| crystal | space group | system | experiment | method | remark | result |
|---|---|---|---|---|---|---|
| GaAlN2 | Pmn21 | - | - | DFT (LDA) | - | formation energy -1.44 eV/atom |
| HfZrMo4N6 | P312 | - | - | DFT-PBEsol | - | formation energy -0.91 eV/atom |
| cobalt blue (CoAl2O4) | - | - | CoAl2O4 (Fd-3m): band gap = 3.9 eV (powder, nanostructure, diffuse reflectance) | PBEsol+U | not the ground state | calculated band gap 3.18 eV |
| zinc-blende GaN | F-43m, #216 | +3% (110) biaxial strain | unstrained GaN (wurtzite, P63mc): hole mass = 0.8 m_e (approximate) | DFT (r2SCAN) | - | hole mass (harmonic mean over directions) 0.353 m_e; energy relative to the unstrained cell 26.23 meV/atom; mean in-plane stress, positive in tension 11.86 GPa |
| WSSe | - | isolated sheet, uniaxial strain of +3% in the sheet plane, transverse to the shortest primitive vector | - | revPBE | - | ionization energy 5.33 eV |
| CaAl2Si2-type BaCd2As2 | P-3m1, #164 | - | - | PET-OMAD-S (machine-learned potential) | - | elastic constant C44 23.51 GPa; Poisson's ratio (Hill average) 0.266; longitudinal speed of sound in a polycrystal 3.585 km/s; transverse speed of sound in a polycrystal 2.023 km/s; elastic Debye temperature 223.9 K |
| monoclinic MgZnO2 | Cm, #8 | 50% unlike-species pairs, Cm ordering | - | RPBE | - | volume 12.8 Å³/atom |
| orthorhombic LiBiTeO6 | Imma, #74 | +0.5% (001) biaxial strain | - | DFT (r2SCAN) | - | calculated band gap 0.73 eV |